Computed values

Formula	Space group	Case	Method	Remark	Result	expt.
MgCdSTe	P3m1, #156	+3% biaxial strain in the (0001) plane	PW91	without LO-TO splitting	top zone-centre optical mode 327 cm^-1	-
NbSeTe	-	sheet	DFT-PBE	-	work function Φ 5.17 eV	-
ordered Ga0.5Al1.5O3	R3, #146	+1.5% biaxial strain in the (11-20) plane, other dimensions held	DFT-PBEsol	-	mean nearest-neighbour (NN) spacing 1.887 Å; distance from aluminum to the closest atom in its first coordination shell 1.876 Å; longest center-to-vertex distance in the Al coordination polyhedron 2.017 Å	-
ordered W0.75Mo0.25O3	Cm, #8	-1.2% uniaxial strain along [100]	HSE06@PBE	-	calculated band gap 2.69 eV	-
Br2Cl3F3	Cm, #8	-	PET-MAD-S 1.6+D3(BJ) (machine-learned potential)	without LO-TO splitting	top zone-centre optical mode 468 cm^-1	-
Cd2Zn2S3Se	P3m1	-	Stillinger-Weber (force field)	-	lowest ω_opt(Γ) (< 0 if imaginary) 30.85 cm^-1	-
LiCuIn2Se4	I-4, #82	-	PET-OMAD-S (machine-learned potential)	-	volume per atom 24.8 Å^3/atom	-
CuTlSe2	I-42d, #122	+1.5% biaxial strain in the (001) plane	MACE-MPA-0 (machine-learned potential)	-	volume per atom 26.8 Å^3/atom	unstrained CuTlSe2 (I-42d): volume = 24.81 Å³/atom (diffraction)
HfZrMo4	F-43m	-	WC	-	calculated band gap 0.00 eV	-
LuCo6Ge6	P6/mmm, #191	-	DFT (r2SCAN)	-	calculated band gap 0.00 eV	-
CuSn3O4	P4mm, #99	+0.8% biaxial strain in the (001) plane	r2SCAN+rVV10	-	density of states within about 0.2 eV of the Fermi energy 0.202 states/eV per atom	-
ZnF2	P42/mnm	on the lattice of NiF2	DFT-PBEsol	-	mean nearest-neighbour (NN) spacing 1.978 Å; mean distance between the zinc site and the 6 closest atoms 1.994 Å	-